Computed values

crystal & space group & system & experiment & theory & remark & result \\
\hline
Cs2TaOCl5 & I4mm & - & - & hybrid DFT (HSE06) & - & conduction-band effective mass 1.78 mₑ \\
monoclinic Au3Cs3I3KRb2 & Cm & - & - & PET-MAD-S 1.6 (machine-learned potential) & - & E_f -1.05 eV per atom \\
tetragonal Mn3Nb2Ti & P4/mmm & +1% uniaxial strain along [100] & - & DFT (PBEsol) & - & cell volume per atom 13.6 Å3/atom \\
TiMo3 & Immm & - & - & AM05 & - & cell volume per atom 15.2 Å3/atom \\
monoclinic BaMoO4 & P2_1/m & - & BaMoO4 (I41/a): Debye temperature = 295 K (calorimetric, relaxation calorimetry at very low temperatures) & DFT (r2SCAN) & - & transverse elastic wave velocity in the polycrystal 1.754 km/s; Debye temperature from elastic constants 226.9 K \\
wurtzite BeO & P6_3mc & +1.8% shear strain between [0001] and [1-100] & - & DFT (r2SCAN) & - & strain energy 1.022 meV per atom; σ_shear 2.638 GPa \\
orthorhombic ordered Hf0.5Zr0.5B2 & Immm & - & - & DFT (PBEsol) & - & incompressibility 256 GPa \\
orthorhombic CdCu2S2Se2Sn & Fmm2 & on the lattice of Cu2CdGeS2Se2 & - & hybrid DFT (HSE06) & - & calculated minimum direct band gap 0.999 eV \\
hexagonal AlB8Mg2Ta & P6/mmm & - & - & MS0 & - & E_f -0.30 eV per atom \\
CdAl2GeN4 & I-42m & on the lattice of ZnAl2GeN4 & - & hybrid DFT (HSE06) & - & calculated minimum direct band gap 3.887 eV \\
CrB-type BTa & - & - & volume = 11.21 Å³/atom (diffraction) & MS-B86bl & - & cell volume per atom 11.2 Å3/atom \\
cubic F6LiMoRb2 & Fm-3m & on the lattice of K2LiMoF6 & - & HISS & without LO-TO splitting & highest optical phonon frequency at Γ 558 cm⁻¹ \\